Simulation summary

TiFeGe (P63/mmc)
functional: PET-OMat-S (machine-learned potential)
cell volume per atom: 14 Å³/atom

La3Rh2ZnGa2 (Imm2)
functional: PET-OMat-S (machine-learned potential)
cell volume per atom: 24 Å³/atom

Fe₂Pt₃Al (Cmmm), FM state
functional: DFT-PBEsol
cell volume per atom: 14 Å³/atom

Ti₃VN₄ (Cmmm), -0.75% equibiaxial strain in (001)
functional: DFT-r2SCAN
cell volume per atom: 9 Å³/atom

In₅BAlP₇ (R3m)
functional: DFT-PBEsol
cell volume per atom: 23 Å³/atom

RhCo₅Ni₄ (P3m1), -0.75% equibiaxial strain in (0001)
functional: MACE-MPA-0 (machine-learned potential)
cell volume per atom: 11 Å³/atom

chalcopyrite LiGaTe2 (I-42d)
functional: MACE-MPA-0+D3(BJ) (machine-learned potential)
cell volume per atom: 29 Å³/atom

NaTe (P63/mmc), at 0.5 GPa
functional: AM05
remark: doubtful: the cell's symmetry or starting geometry may have kept it from a lower structure
cell volume per atom: 32 Å³/atom

V₂MoO₈ (C2/m)
functional: DFT-r2SCAN
cell volume per atom: 12 Å³/atom
measured: V2MoO8 (Cmm2): volume = 13.18 Å³/atom (diffraction)

C₆H₆BIO₂ (P-1)
functional: HSE06+D3
cell volume per atom: 12 Å³/atom
measured: volume = 12.37 Å³/atom (193 K, diffraction)

AuAg₂Sn₄ (C2/m)
functional: HSE12s
cell volume per atom: 24 Å³/atom

ScAl₃C₃ (P6₃/mmc)
functional: r²SCAN+rVV10
cell volume per atom: 12 Å³/atom
measured: volume = 11.68 Å³/atom (diffraction)